Calculated properties

Crystal	Space group	System	experiment	Theory	Remark	Result
HgSc2Se2Te2	C2	+3% biaxial strain in the (001) plane	-	r2SCAN	-	V/N 34.9 Å^3/atom
In4Co	I4/mmm	-	-	AM05	doubtful: it includes the strain energy of another functional's geometry	formation energy from the elements 0.11 eV/atom
Al4 Ge2 La1 Ni1	R-3m	ε_biax = -2% in the (0001) plane	-	HISS+SOC	-	theoretical bandgap energy 0.00 eV
Ge1 N4 Si1 Sr2	I-4	-	-	PBEsol	-	hole effective mass (harmonic mean over directions) 1.289 m0; VRH shear modulus G 65.89 GPa; Hill Young's modulus EH 168.5 GPa; C11 288.1 GPa; C12 74.81 GPa
Al1 Ba1 Ga1 Se4	Ama2	-	-	DD-RSH-CAM	-	theoretical bandgap energy 3.98 eV
Mo5 Rh2 Ta1	P-4m2	-	-	PBEsol	-	wavenumber of the lowest-lying optical phonon at the Brillouin zone centre (negative if imaginary) 78.14 cm-1
BaNiS3	P63/mmc	-	-	PET-OMAD-S (machine-learned potential)	without LO-TO splitting	ω_max(Γ) 339 cm-1
I3 In2 Na1	Immm	ε_biax = -4.5% in the (010) plane	-	LDA	-	wavenumber of the lowest-lying optical phonon at the Brillouin zone centre (negative if imaginary) -28.70 cm-1
Ag2 F5 In1	Immm	-	-	r²SCAN+D3(BJ)-ATM	-	wavenumber of the lowest-lying optical phonon at the Brillouin zone centre (negative if imaginary) 61.02 cm-1; one-third of the trace of the high-frequency dielectric tensor 2.844; long-wavelength index of refraction (isotropic average) 1.686
VTaO4	I41md	-	-	HSE06	-	formation energy from the elements -2.92 eV/atom
I2 Nb1 Se2	C2/m	-	-	HISS	-	theoretical bandgap energy 2.15 eV
Pd2AgCu3	P4/mmm	-	-	HISS	-	V/N 13.9 Å^3/atom
Al1 Cu1 Te2	I-42d	ε_biax = +1.5% in the (100) plane	unstrained Al1 Cu1 Te2 (I-42d): band gap = 2.06 eV	PBEsol	-	theoretical min. direct gap 1.061 eV
Cl8 Mg3 Zn1	C2	-	-	r2SCAN	doubtful: it relaxed to a cell whose proportions differ from the given one's by over 8%	incompressibility 7 GPa
Al4 Cu1 Ir2 Pt1	C222	-	-	PBEsol	-	aggregate compressional wave velocity VP 5.357 km s⁻¹; isotropic aggregate VS 2.866 km s⁻¹; Debye temperature (elastic) 398.5 K
gamma′-Co4N	-	-	-	rVV10	-	net magnetization 1.26 μB per atom